As2Ni6P in No. 174, (0001) biaxial strain, ε = +0.75%
functional: SevenNet-l3i5 (machine-learned potential)
E(ε) − E(0): 0.204 meV per atom
average in-plane normal stress (+ tensile, − compressive): 0.279 GPa

GeSiO4 in I-4
functional: DFT-PBE
theoretical minimum vertical band gap: 4.555 eV

Sb2Te3 in No. 62
functional: PBE+D3(BJ)
hole effective mass (harmonic mean over directions): 1.316 m0
isotropic shear modulus μ (Hill approximation): 11.63 GPa
E_VRH: 30.68 GPa
Poisson's ratio (Voigt–Reuss–Hill average): 0.319
lab value: Sb2Te3 (R-3m): hole mass 0.34 m_e (300 K), shear modulus 18 GPa (polycrystal, 300 K, resonant ultrasound), Young's modulus 45 GPa (polycrystal, 300 K, resonant ultrasound)

rutile O2V in No. 136
functional: SevenNet-0 (machine-learned potential)
remark: doubtful: it relaxed to a cell whose proportions differ from the given one's by over 8%
V/N: 10 Å^3/atom
lab value: volume 9.77 Å³/atom (diffraction)

Br6Cs2CuSc in No. 123
functional: DFT-PBEsol
V/N: 30 Å^3/atom

GaInS2 in No. 187
functional: PBE+D3(BJ)
stiffness matrix element C13: 11.86 GPa
stiffness matrix element C33: 38.07 GPa
stiffness matrix element C44: 11.10 GPa
Poisson's ratio (Voigt–Reuss–Hill average): 0.252

1T-Cl2V in No. 164
functional: PBE+D3(BJ)
remark: not the ground state
magnetic moment per atom: 1.0 Bohr magnetons per atom

rock-salt NTi, strained +3% in shear between [001] and [110]
functional: PET-MAD-S 1.6 (machine-learned potential)
softest optical mode frequency at q = 0 (negative if unstable): 534.4 cm^-1

FeNbO6Pb2 in No. 123, +1.5% biaxial strain in (100), no Poisson relaxation
functional: PET-OMat-S (machine-learned potential)
E(ε) − E(0): 6.401 meV per atom
average in-plane normal stress (+ tensile, − compressive): 4.918 GPa

cubic AsIn in No. 216, uniaxial strain ∥ [111]: +1%
functional: GFN1-xTB (tight binding)
E(ε) − E(0): 0.435 meV per atom
tension-positive uniaxial stress: 0.500 GPa

S2W, 2D sheet
functional: LAK
remark: without LO-TO splitting
highest phonon wavenumber at q = 0 (without LO–TO splitting): 431 cm^-1

thortveitite-type Mn2O7P2, (100) biaxial strain, ε = -1%
functional: AM05
magnetic moment per atom: 0.9 Bohr magnetons per atom

Al4CuNbRuTi in No. 115, uniaxial strain ∥ [100]: -1.5%
functional: PET-OMAD-S (machine-learned potential)
V/N: 15 Å^3/atom

zinc-blende CSn in No. 216, under 4 GPa pressure
functional: revPBE+D3
theoretical Eg: 1.0 eV

N5Sc3Y2 in No. 139
functional: DFT-PBEsol
ΔEf: -1.9 eV atom⁻¹

Al3N4Sc in No. 215, uniaxial strain ∥ [110]: -0.8%
functional: PET-MAD-S 1.6+D3(BJ) (machine-learned potential)
V/N: 11 Å^3/atom